Q: What does r2SCAN+D3(BJ) give for ZnSn3O4 [I4mm] (-1% uniaxial strain along [001])?
A: The hole mass (harmonic mean over directions) is 1.018 m_e, the energy relative to the unstrained cell is 0.198 meV/atom and the uniaxial stress, positive in tension is -0.389 GPa.

Q: What does DFT (PBEsol) give for KNi2Se2 [I4/mmm, no. 139] (biaxially strained by +2.4% in the (001) plane)?
A: The computed band gap is 0.0 eV.
In experiments on unstrained KNi2Se2 (I4/mmm), the band gap is 0 eV (a metal, no gap).

Q: What does DFT (PBE) give for Pt2Ni6GeSi7 [Pm, no. 6] (biaxially strained by -2% in the (001) plane)?
A: The volume is 13 Å³ per atom.

Task: estimate the MACE-MPA-0 (machine-learned potential) result for BNbC2 [R3m, no. 160] (remark: doubtful: it relaxed to a cell whose proportions differ from the given one's by over 8%).
Answer: formation energy 0.6 eV per atom

Q: What does DFT (PBEsol) give for Sr2ZrSnO6 [Fm-3m, no. 225]?
A: The density is 5.811 g/cm³, the mean distance to the nearest neighbour is 2.212 Å, the lattice constant a is 8.193 Å and the mean distance from the Sr site to its 3 nearest neighbours is 2.897 Å.

Q: What does r2SCAN+D3(BJ) give for Sn4S3Te5 [Pm, no. 6]?
A: The density of states within about 0.4 eV of the Fermi level is 0.236 states/eV per atom.

Q: What does hybrid DFT (HSE06) give for a sheet of V2Se3Te (-2.4% biaxial strain in its plane) (remark: doubtful: the run may have ended in a false, metastable or unconverged electronic or spin state)?
A: The work function is 4.6 eV.

Task: estimate the PBE+U result for Ag2Cr3TaO8 [P6_3mc, no. 186].
Answer: largest spin moment on one atom 3.000 μB

Q: What does PET-OMat-S (machine-learned potential) give for Cd5SeTe4 [Imm2, no. 44]?
A: The formation energy is -0.5 eV per atom.

Task: estimate the DFT (r2SCAN) result for zinc orthovanadate [Cmce, no. 64] ((100) biaxial strain, ε∥ = +2.4%, ε⊥ = 0).
Answer: mean distance to the nearest neighbour 1.808 Å, shortest distance from O to its first shell of neighbours 1.707 Å and longest distance from O to its first shell of neighbours 2.243 Å

Task: estimate the PET-OMAD-S+D3(BJ) (machine-learned potential) result for a sheet of Sb3GaSe4Te2 (isotropic in-plane strain of +1.5%) (remark: without LO-TO splitting).
Answer: highest zone-center phonon 260 cm⁻¹

Task: estimate the DFT (PBE) result for cadmium indium selenide [C2, no. 5].
Answer: density 5.131 g/cm³ and mean distance to the nearest neighbour 2.647 Å
In experiments on CdIn2Se4 (tetragonal pseudocubic, P-42m), the density is 5.54 g/cm³.

Task: estimate the DFT (PBEsol) result for Ni3Pd [Fm-3m, no. 225] (under an applied pressure of 5 GPa).
Answer: density of states within about 0.2 eV of the Fermi level 1.597 states/eV per atom, mean Fermi velocity 2.430 10⁵ m/s, spin polarisation near the Fermi level -50.90 % and largest spin moment on one atom 0.602 μB

Q: What does DFT (PBE) give for Zr2GeSiO8 [Cmmm] (remark: doubtful: it includes the strain energy of another functional's geometry)?
A: The formation energy is -2.6 eV per atom.

Q: What does DFT (PBE) give for KLaMn2O6 [P4/mmm] (spins ferromagnetic)?
A: The largest spin moment on one atom is 2.839 μB.

Q: What does DFT (r2SCAN) give for Ru9Pt [P-6m2, no. 187] ((10-10) biaxial strain, ε∥ = -1.5%, ε⊥ = 0)?
A: The mean distance to the nearest neighbour is 2.597 Å, the shortest distance from Ru to its first shell of neighbours is 2.566 Å and the longest distance from Ru to its first shell of neighbours is 2.731 Å.